DFT results

Crystal; Symmetry; Case; experiment; Functional; Result
CsCl-type rubidium iodide(110); Pm-3m, no. 221; 9.2 Å thin film; bulk RbI (rocksalt, Fm-3m): band gap = 6.1 eV; DFT-HSE06; calculated smallest direct gap 4.098 eV
NiS (nickel(II) sulfide); -; thin film exposing the (001) face, ~14 Å thick, outermost S replaced by O; -; DFT-r2SCAN; "density of electronic states g(E) within roughly 0.2 eV on either side of the Fermi level 0.545 states/eV per atom; near-E_F spin polarization -44.73 %; maximum spin magnetic moment on a single atom 1.315 μB"
MgCu4Sn; F-43m, no. 216; Ga_Mg, sublattice concentration 1/4; -; DFT-r2SCAN; density of electronic states g(E) within roughly 0.4 eV on either side of the Fermi level 0.176 states/eV per atom
ordered Hg0.5Cd0.5Se0.5Te0.5(11-20); R3m, no. 160; 6.8 Å thin film; -; PBE+D3; calculated E_gap 1.11 eV